Computed values

[PBEsol] KF (space group Fm-3m), -1% biaxial strain in the (001) plane: crystallographic density D_x = 2.619 g cm⁻³, mean nearest-neighbour (NN) spacing = 2.628 Å, shortest center-to-vertex distance in the K coordination polyhedron = 2.628 Å, longest K bond length in the first coordination shell = 2.666 Å, ε_zz (z normal to the (001) plane) = 0.419 % [measured: unstrained KF (cubic, Fm-3m): density 2.48 g/cm³ (298 K)]
[PBEsol] RuNi (space group R-3m): ρλ figure of merit for basal-plane transport = 4.582 10⁻¹⁶ Ω m², ρ × λ parallel to the c axis = 4.993 10⁻¹⁶ Ω m²
[PBE] CaZn2Sb2 (space group P-3m1, trigonal), at a pressure of 6 GPa: electronic DOS in a window of about ±0.2 eV centered on the Fermi energy = 0.039 states/eV per atom
[PET-MAD-S 1.6 (machine-learned potential)] Na3VSe4 (space group I-43m, cubic): ΔE_f = -1.10 eV/atom
[PBEsol] rock-salt CaTe (space group Fm-3m, cubic), at a pressure of 8 GPa: V/N = 27.0 Å³/atom [measured: CaTe (Fm-3m) at ambient pressure: volume 31.93 Å³/atom (diffraction)]
[PET-OMAD-S (machine-learned potential)] akimotoite (MgSiO3), at a pressure of 12 GPa: shear modulus (VRH average) = 142.4 GPa, Hill-averaged Young's modulus = 359.1 GPa, C11 = 496.9 GPa, C12 = 181.6 GPa, C13 = 127.5 GPa, C33 = 410.7 GPa [measured: MgSiO3 (akimotoite, R-3) at ambient pressure: shear modulus 132 GPa; MgSiO3 (ilmenite structure, R-3) at ambient pressure: C11 472 GPa (298 K), C12 168 GPa (298 K); MgSiO3 (ilmenite, R-3) at ambient pressure: C13 70 GPa (single crystal), C33 382 GPa (single crystal); MgSiO3 (phase not stated) at ambient pressure: Young's modulus 90 GPa (ceramic)]
[CHGNet 0.3.0 (machine-learned potential)] argutite (GeO2), (001) plane strained biaxially by -2.4%: V/N = 9.5 Å³/atom [measured: unstrained GeO2 (P42/mnm): volume 9.22 Å³/atom (diffraction)]
[HSE06@PBE] rhombohedral GeTe, (0001) plane strained biaxially by +0.8%: calculated minimum vertical band gap = 1.037 eV